HSE06 run on Sn5Se4 in P21/c finished: computed lowest direct bandgap = 0.76 eV
r²SCAN run on chalcopyrite AlCuTe2 finished: computed lowest direct bandgap = 1.66 eV [measured: band gap = 2.06 eV]